First-principles data

We ran r2SCAN meta-GGA on calcium zinc oxide (Ca4ZnO5) (R-3m) and found that its electronic permittivity by r2SCAN is 3.77. We ran r2SCAN meta-GGA on intermetallic SmNiGa (Pnma) (remark: 4f moments left out) and found that its net magnetic moment is 0.00 μB/atom. We ran r2SCAN meta-GGA on gallium chromium molybdenum oxide (GaCrMo2O8) (Immm) and found that its net magnetic moment is 0.00 μB/atom. When MgGaS2Cl (P-3m1) is calculated with r²SCAN+rVV10, the barrier to sliding is 1.00 meV/Å² and the barrier to sliding, at the harder gap if there are two is 1.55 meV/Å². When intermetallic Y2AuAl (Fm-3m) is calculated with r2SCAN meta-GGA, the bulk modulus is 78 GPa. We ran r2SCAN meta-GGA on Ag3Po (Pmmn) and found that its volume is 21.6 Å³/atom. We ran r2SCAN meta-GGA on the (101) face of mercury cadmium tantalum oxide (HgCdTa2O7) (Imma) (remark: may be polar) and found that its surface energy is 1.80 J/m2. When scandium carbide (Sc7C5) (C2/m) is calculated with r²SCAN+rVV10 (remark: the magnetic order is undecided), the largest atomic moment is 0.03 μB, the magnetisation is 0.03 T and the size of the spin polarisation at Fermi level is 47 %. We ran r2SCAN meta-GGA on aluminum zirconium sulfide (AlZr4S8) (R-3m) and found that its bulk modulus is 53 GPa. We ran r2SCAN meta-GGA on NaTl3Cr2V2Cl12 (110) (P1) and found that its surface energy is 0.10 J/m2. We ran r2SCAN meta-GGA on Zn3Sn5Ge2P6 (I-43m) and found that its mean surface energy of the equilibrium shape is 0.78 J/m², its flatness of the equilibrium shape is 1, its elongation of the equilibrium shape is 1, its sphericity of the equilibrium shape is 0.97 and its formation energy of a 5 nm particle is -0.032 eV per atom. As measured, Ga2S3 (monoclinic, Cc) has a band gap of 3.05 eV (single crystal, 300 K, thermoreflectance). When Ga2S3 (I-42d) is calculated with r2SCAN meta-GGA, the calculated least direct gap is 2.06 eV.